Calculated properties

With PBEsol, we obtain for tetragonal NbSi2Ti2 in No. 127 (uniaxial strain ∥ [110]: +3%, transverse dimensions constant) (remark: without LO-TO splitting) an ω_max(Γ) of 460 cm^-1.
With optB88-vdW, we obtain for tetragonal CdInRh2 in No. 123 a mean atomic volume of 16.8 Å^3/atom.
With r2SCAN+D3(BJ), we obtain for monoclinic O4Sb2Sr in No. 12 a density of 5.190 g/cm³, an average distance from each atom to its closest neighbor of 2.031 Å, a length of lattice vector a of 19.37 Å, a b-axis length of 4.160 Å, a unit-cell parameter c of 6.327 Å and an interaxial angle β in the conventional cell of 97.27 degrees.
Calculations on monoclinic AgLuSe2 in No. 10 with LDA yield a reciprocal of the direction-averaged inverse hole effective mass of 0.247 m_0.
With PBEsol, we obtain for M-O4TaY in No. 15 a mean atomic volume of 12.1 Å^3/atom. As measured, O4TaY (P2/c) has a volume of 12.25 Å³/atom (diffraction).
With r2SCAN+D3(BJ)-ATM, we obtain for AgGaGeSe4 in I-4 (+2.4% uniaxial strain along [100]) a mean atomic volume of 25.2 Å^3/atom.
Calculations on tetragonal HfInSc in No. 129 with PET-OMat-S (machine-learned potential) yield a VRH shear modulus G of 22.82 GPa, a VRH Young's modulus of 62.10 GPa, a C11 of 97.42 GPa, a C12 of 70.98 GPa, a C13 of 49.05 GPa and a C33 of 136.1 GPa.
Calculations on trigonal Bi2Cu2Zr in No. 164 with HSE06 (remark: without LO-TO splitting) yield an ω_max(Γ) of 201 cm^-1.
With PET-OMat-S (machine-learned potential), we obtain for tetragonal AuLiO2Te2Y2 in No. 115 (+1.6% uniaxial deformation along [100]) (remark: without LO-TO splitting) an ω_max(Γ) of 456 cm^-1.
With PET-OMat-S (machine-learned potential), we obtain for rhombohedral AlPdSr2 in No. 160 a formation energy from the elements of -0.49 eV/atom.
Calculations on tetragonal CsF4MgRb in No. 107 (with the lattice vectors of RbMgTlF4) with HSE06+BSE yield an electron–hole binding energy of the lowest direct excitonic state of 1.198 eV, a first bright exciton energy EX of 7.658 eV and a n_BSE(589 nm) of 1.583.
Calculations on chalcopyrite As2MgSi with PBE0 yield a computed E_gap of 2.47 eV. Experiment gives it a band gap of 1.83 eV.
With BLYP, we obtain for monoclinic AlNb2Ru6Ti3 in No. 12 a DOS near EF (about ±0.4 eV) of 0.579 states/eV per atom.
With r²SCAN, we obtain for trigonal AlCTaZr in No. 164 a density of 8.209 g/cm³, an average distance from each atom to its closest neighbor of 2.394 Å, a length of lattice vector a of 3.198 Å, a unit-cell parameter c of 14.21 Å and a minimum Al–neighbor distance d_min of 2.884 Å.
Calculations on rhombohedral BaCuInZn in No. 160 with PBEsol yield a DOS near EF (about ±0.2 eV) of 0.632 states/eV per atom, a mean Fermi speed of 4.282 10⁵ m/s, a VRH shear modulus G of 18.36 GPa, a VRH Young's modulus of 48.49 GPa, a C11 of 93.30 GPa and a C12 of 49.36 GPa.
Calculations on L10 PtV (uniaxial strain ∥ [001]: +2%, transverse dimensions constant) with PET-OMat-S (machine-learned potential) yield an energy relative to the unstrained structure of 6.122 meV atom⁻¹ and a longitudinal stress in uniaxial tension (+) or compression (−) of 6.708 GPa.